Calculated properties

| crystal | space group | system | theory | theoretical Eg [eV] | expt. |
|---|---|---|---|---|---|
| LaRhSi3 | I4mm | - | r2SCAN+rVV10 | 0.0 | band gap = 0 eV (tI10 (BaNiSn3 type), a metal, no gap) |
| RbKNb2O6 | P4/mmm | - | optB86b-vdW | 1.5 | - |
| ordered Mg0.5Cd0.5 | - | (110) film, about 8 Å thick, with scandium in place of the outermost cadmium | PBEsol | 0.0 | - |
| FeCoMnNi | P4mm | - | PBEsol | 0.0 | - |
| Ga2CS | R3m | (11-20)-oriented surface, t_film = 3.5 Å | HSE06@PBE | 2.3 | - |
| Pb8Se5S3 | - | sheet | HSE06@PBE | 2.0 | - |
| Rb4B4Se5S7 | P1 | - | LDA | 1.6 | - |
| Ta2O5 | Cmmm | (010)-oriented surface, t_film = 19.5 Å | PBEsol | 0.9 | bulk Ta2O5 (Amm2): band gap = 4.0 eV (powder, diffuse reflectance) |
| SnSSe | P3m1 | - | HSE06@PBE | 1.2 | SnSSe (alloy, P-3m1): band gap = 1.59 eV (nanostructure, diffuse reflectance) |
| ScAgS2 | R3m | (11-20) surface, 7.4 Å film | HSE06 | 2.8 | - |
| Na2MoO4 | Fd-3m | - | HSE06@PBE | 6.2 | optical gap = 4.57 eV (absorption edge from [F(R)hv]^2 plot, UV-Vis diffuse reflectance) |
| AgGaTe2 | I-42d | - | PW91 | 0.2 | band gap = 1.31 eV (chalcopyrite, 300 K, direct) |